crystal  symmetry  method  volume per atom [Å³/atom]  experiment
Ca₄H₆O  P4₂/nmc, tetragonal  HSE  14  -
Mg₄ZrN₄  P1̄, triclinic  r²SCAN  13  -
Ti₂NbPd  Fm3̄m, cubic  r²SCAN  16  -
SrY₂Rh₉  R3̄m, rhombohedral  r²SCAN  17  -
RbLiCdO₂  C2/m, monoclinic  r²SCAN  16  -
MgV4O10  P-1  r2SCAN+U  13  -
Bi2TiO5  Cmc21  r2SCAN+rVV10  15  -
BaMg₂Cu₂  C2/m, monoclinic  r²SCAN  25  -
LiCuS₂  Cccm, orthorhombic  r²SCAN  16  -
Y3SiS2  Immm  r²SCAN  23  -
VO2  P-1  HSE  11  VO2 (P21/c): volume = 9.79 Å³/atom (diffraction)
VFeCoGa  F4̄3m, cubic  r²SCAN  12  -